Calculated properties

- Pr3Re2O9 in P-1: HSE06 (remark: 4f levels left out) calculated least direct gap 1.26 eV, calculated band gap with spin-orbit coupling 1.15 eV
- LiCuZrTe3 in Pnma: HSE06 calculated least direct gap 0.82 eV, calculated band gap with spin-orbit coupling 0.61 eV
- Hf2SiAs3 in P-4m2: r²SCAN bulk modulus 124 GPa
- (001) In3SbSe2 surface in I4/mmm: r²SCAN+rVV10 surface energy 0.5 J/m2
- La5AsS4 in I4/mmm: r²SCAN+rVV10 shear modulus 44 GPa, Young's modulus 113 GPa
- Sb2Se2S in R-3m: HSE06 calculated least direct gap 0.36 eV; vs experimental value: Sb2Se2S (alloy, Pnma): band gap = 1.25 eV (nanostructure, optical absorption)
- (211) Pt8Cd surface in I4/mmm: r²SCAN surface energy 1.7 J/m2
- wolframite-type GaTaO4, point defect Al_i: r²SCAN, against HSE06's band edges defect's deepest level, from the nearer band edge 0.93 eV
- (110) Pd2GaTe surface in Pmc21: RPBE (remark: on (110), next to Ga and Pd) barrier to splitting gaseous O2 in RPBE 0.27 eV, energy of O2's fragments side by side in RPBE -1.45 eV
- CsK3 in P63/mmc, (10-10) surface: r²SCAN+rVV10 work function 2.1 eV
- post-perovskite CaPtO3: HSE06 calculated band gap 3.1 eV
- cadmium thiogallate (CdGa2S4): HSE06 volume 23 Å³/atom; vs experimental value: volume = 22.37 Å³/atom (diffraction)
- SnIrSe in Pbca: r²SCAN density-of-states mass of the electrons 5.36 mₑ, density-of-states mass of the holes 1.45 mₑ, mean hole mass in r2SCAN 0.70 mₑ, electrons' least distance to the next band, among the states near their edge 0.00 eV, electron mass in the lightest direction 1.41 mₑ, electron mass in the heaviest direction 3.60 mₑ
- ScInTe3 in R3m: r²SCAN+rVV10 density 5.46 g/cm³, energy above competing phases 12 meV/atom, cohesive energy 3.79 eV/atom
- (102) SrPdCu surface in Pnma: r²SCAN work function 2.7 eV
- Lu5Pd4Si6 in Immm: r²SCAN net magnetic moment 0.0 μB/atom